First-principles data

formula & space group & system & functional & remark & highest Γ-point phonon frequency [cm-1] & measured \\
\hline
HgZn₂PBi & P4mm & - & LDA & without LO-TO splitting & 274 & - \\
Heusler LiAg2In & Fm-3m & - & r2SCAN & without LO-TO splitting & 294 & - \\
Ta₃NbC₄ & Pm3̄m & - & PET-OMat-S (machine-learned potential) & without LO-TO splitting & 586 & - \\
GeSe & - & atomically thin sheet & PW91 & without LO-TO splitting & 229 & - \\
MoTe₂ & - & atomically thin sheet, uniaxially strained by +2.4% along a shortest lattice vector & MACE-MPA-0 (machine-learned potential) & without LO-TO splitting & 266 & - \\
CoNiTe₂ & P3̄m1 & under 10 GPa & CHGNet 0.3.0 (machine-learned potential) & without LO-TO splitting & 234 & - \\
SnSb₂O₄ & R3̄m & - & PBE+D3(BJ) & without LO-TO splitting & 347 & - \\
AlN & - & keeping the WN lattice & r2SCAN & without LO-TO splitting & 916 & AlN (F-43m): highest zone-centre phonon 646 cm⁻¹ (film, infrared spectroscopic ellipsometry) \\